F4In2Sn in I4/mmm, no. 139
functional: GW (G0W0 from PBEsol)
calculated smallest direct gap: 3.107 eV
median energy of optical transitions: 5.043 eV

AgIn2MnTe4 in I-42m, no. 121, +3% biaxial strain in the (001) plane, other dimensions held
functional: HSEsol
calculated bandgap: 0.00 eV

ClCsF2 in P63/mmc, no. 194
functional: WC
calculated bandgap: 3.49 eV

S in P-1, at 0.5 GPa
functional: rev-vdW-DF2
atomic volume: 24.9 Å³ per atom
measured: S (Fddd) at ambient pressure: volume = 26.15 Å³/atom (293 K, diffraction)

FeI4Li in P2/m, no. 10, spins alternating (100) planes
functional: r²SCAN+rVV10
atomic volume: 31.9 Å³ per atom

BGa2InP4 in Imm2, no. 44
functional: GGA-PBEsol
enthalpy of formation: -0.14 eV atom⁻¹

Al2BNP2 in Cm, no. 8
functional: HSE
calculated bandgap: 1.04 eV

C2H4N2Se2 in P21/c, no. 14, at 2 GPa
functional: r²SCAN+D3(BJ)
calculated smallest direct gap: 1.864 eV